Calculated properties

Formula, Space group, System, Functional, Remark, Result, observed
rocksalt SrSe, No. 225, -, r2SCAN meta-GGA, -, volume per atom 30.9 Å³ per atom, volume = 30.23 Å³/atom (diffraction)
Ca₃AsSb, No. 221, +1.2% uniaxial strain along [110], DFT (PBEsol), -, ΔE vs. the undeformed cell 0.671 meV per atom; longitudinal stress in uniaxial tension (+) or compression (−) 0.598 GPa, -
ordered PbS₀.₅Se₀.₅, No. 123, +3% uniaxial strain along [001], WC, -, computed E_gap 0.24 eV, "unstrained PbS0.5Se0.5 (alloy, Fm-3m): band gap = 0.33 eV (300 K)"
WSSe, -, freestanding sheet, DFT (PBEsol), doubtful, valence band maximum below the vacuum level 5.10 eV, -
PbBiFeTiO₆, No. 44, -1% biaxial strain in the (100) plane, DFT-LDA, -, largest on-site spin moment 4.011 Bohr magnetons, -
Sn₂Cu, No. 225, -, PBE+D3(BJ), -, lowest ω_opt(Γ) (< 0 if imaginary) 118.3 cm⁻¹, -
FeCo₂Ni₂, No. 139, -, RPBE, doubtful: it includes the strain energy of another functional's geometry, heat of formation 0.01 eV atom⁻¹, -
Ba₂H₃NO₆, No. 189, -, PBE+D4, -, volume per atom 13.7 Å³ per atom, "volume = 13.09 Å³/atom (150 K, diffraction)"